Crystal	Space group	System	Functional	Remark	Result	experiment
orthorhombic ordered In₀.₇₅Ga₀.₂₅	Cmmm	-	r2SCAN	-	V/N 24 A^3/atom	-
manganese titanium chloride MnTiCl₆	-	two-dimensional structure	r2SCAN	-	ionization energy 6.8 eV	-
tetragonal scandium niobium oxide ScNbO₄	P4̄m2	on the lattice of YNbO4	PBE	-	calculated energy band gap 1.9 eV	unstrained ScNbO4 (monoclinic wolframite-type, P2/c): band gap = 4.8 eV (powder, UV-vis diffuse reflectance)
orthorhombic titanium hafnium oxide TiHf₂O₆	C222	-	r2SCAN	without LO-TO splitting	top zone-centre optical mode 966 cm-1	-
trigonal ordered Hg₀.₅Zn₀.₅S	P3m1	-	MACE-MPA-0 (machine-learned potential)	-	bulk modulus K 57 GPa	-
MgZn4S5	R3m	-	PBE	-	V/N 21 A^3/atom	-
rhombohedral Pb₃CdSSe₃	R3m	+1% biaxial strain in the (0001) plane	PBE	-	hole effective mass (harmonic mean over directions) 0.224 m_0; E_strain 1.345 meV atom⁻¹; mean biaxial stress (tension positive) 0.743 GPa	-
orthorhombic yttrium scandium gallium nitride YScGaN₃	Imm2	-3% biaxial strain in the (001) plane	PBEsol	-	maximum distance from Y to its first-shell neighbors 2.386 angstrom; strain perpendicular to the (001) plane 1.968 %	-
trigonal ReMo₃S₅Te₃	P3m1	-	rev-vdW-DF2	-	formation energy -0.6 eV atom⁻¹	-
orthorhombic ruthenium niobium oxide RuNbO₄	Cmmm	+2% biaxial strain in the (001) plane	PBEsol	-	calculated energy band gap 0.0 eV	-
hexagonal indium phosphide InP	P6₃/mmc	-	LDA	-	density of states within about 0.2 eV of the Fermi energy 0.349 states/eV per atom; average Fermi velocity 7.276 10⁵ m/s; E − E_ZB 252.8 meV atom⁻¹	-
rhombohedral Ni-Cu compound NiCu₃	R3̄m	-2% biaxial strain in the (0001) plane	PBEsol	-	strain perpendicular to the (0001) plane 1.409 %	-